| formula | symmetry | case | theory | remark | result | measured |
|---|---|---|---|---|---|---|
| Co6Ni3Cu | Amm2 | neutral Ni vacancy (next to 8 Co, 2 Cu and 2 Ni), 30-atom cell | HSE06 | - | density of states within about 0.4 eV of the Fermi level 0.286 states/eV per atom; spin polarisation near the Fermi level -26.33 %; net spin moment of the cell 42.03 μB; largest spin moment on one atom 2.191 μB | - |
| VMnInF6(11-20) surface | No. 149 | 5.5 Å thin film | HSE06 | doubtful: the cells may differ in a second way, such as a distortion that only some of them made, so their differences needn't come from the stated change | computed band gap 4.01 eV | - |
| AmOCl | No. 129 | neutral O vacancy (VO), 24-atom supercell, referenced to the pure elements | PBEsol | - | formation energy 4.13 eV | - |
| YGe2TaO8 | No. 119 | neutral Ge vacancy (VGe) (site 1 of 2), 36-atom supercell | PBEsol | - | net spin moment of the cell 4.001 μB; largest spin moment on one atom 0.588 μB | - |
| AlAg2 | No. 129 | In on the Ag site (InAg) (next to 12 Ag), 1 in every 16 substituted | HSE06 | - | substitution energy -0.30 eV | - |
| Zn4Cr | - | thin film exposing the (110) face, roughly 13 Å in thickness, a {210} face of the cubic parent, outermost zinc substituted with copper | PBEsol | - | density of states within about 0.2 eV of the Fermi level 0.429 states/eV per atom; spin polarisation near the Fermi level -17.25 % | - |
| MgC2 | No. 136 | As on the Mg site (AsMg), 1 in every 16 substituted | optB88-vdW | - | net spin moment of the cell 1 μB; largest spin moment on one atom 0.557 μB | - |
| PtScY(10-10) surface | No. 189 | 18.3 Å thin film | r²SCAN | - | mean distance to the nearest neighbour 2.760 Å; distance between the film's outermost nuclei 17.22 Å; shortest distance between two atoms 2.527 Å | - |
| PtLa2As2 | No. 194 | - | PBEsol | - | elastic constant C33 120.4 GPa; elastic constant C44 50.21 GPa; Poisson's ratio (Hill average) 0.309; longitudinal speed of sound in a polycrystal 4.218 km/s; transverse speed of sound in a polycrystal 2.218 km/s; elastic Debye temperature 253.9 K | - |
| NaO | No. 71 | - | MACE-MPA-0 (machine-learned potential) | - | volume 14.1 Å³/atom | NaO (P-62m): volume 12.40 Å³/atom (diffraction) |
| Sn4TaS6Se4 | No. 156 | As on the S site (AsS) (site 6 of 6), 1 in every 18 substituted | HSE06+D3(BJ) | - | substitution energy 2.23 eV | - |
| InPt3Rh(001) surface | No. 63 | 7.9 Å thin film | r2SCAN+D3(BJ)-ATM | - | density of states within about 0.2 eV of the Fermi level 1.027 states/eV per atom | - |
| Ni2PtMnN | No. 123 | Cr on the Mn site (CrMn), 1 in every 8 substituted | PBEsol | doubtful: it relaxed to a cell whose proportions differ from the given one's by over 8% | density of states within about 0.4 eV of the Fermi level 0.993 states/eV per atom; spin polarisation near the Fermi level -3.98 %; net spin moment of the cell 2.359 μB; largest spin moment on one atom 2.702 μB | - |
| Lu4S5O3 | No. 8 | - | HSE06 | doubtful: the cell and its end members may not have kept one structure | energy of mixing from LuO2 and LuS2 in the C2/m structure 80.22 meV/atom | - |
| Co4ZrGe6(001) surface | No. 121 | 12.8 Å thin film | N12 | doubtful: it includes the strain energy of another functional's geometry | surface energy 1.51 J/m2 | - |
| InAuZr(11-20) surface | No. 186 | 4.6 Å thin film | r2SCAN+SOC | - | density of states within about 0.2 eV of the Fermi level 0.925 states/eV per atom | - |
| InGa5Sb4As2 | No. 1 | - | PBEsol | - | volume 27.4 Å³/atom | - |
| MgCd4S3Te2 | No. 8 | - | r²SCAN | - | computed band gap 1.24 eV | - |
| Al2InSc3N6 | No. 47 | B on the Al site (BAl), 1 in every 8 substituted | PBE0 | - | computed widest gap near the Fermi level 2.696 eV; computed gap between filled and empty levels 2.696 eV | - |
| Cs2SeS2 | No. 36 | As on the S site (AsS), 1 in every 12 substituted | r²SCAN | - | net spin moment of the cell 1 μB; largest spin moment on one atom 0.300 μB | - |
| TaAu5 | C2/m | (100) surface, 11.9 Å film | HISS | doubtful: it includes the strain energy of another functional's geometry | surface energy 0.98 J/m2 | - |
| RhZrMg | No. 62 | Ir on the Rh site (IrRh), 1 in every 8 substituted | MACE-MPA-0 (machine-learned potential) | - | substitution energy -0.23 eV | - |
| Cd3Hg2S5 | Imm2 | - | Stillinger-Weber (force field) | - | volume 25.0 Å³/atom | - |
| IrV2C(11-20) surface | No. 160 | 8.5 Å thin film | HSEsol | doubtful: it includes the strain energy of another functional's geometry | surface energy 3.66 J/m2 | - |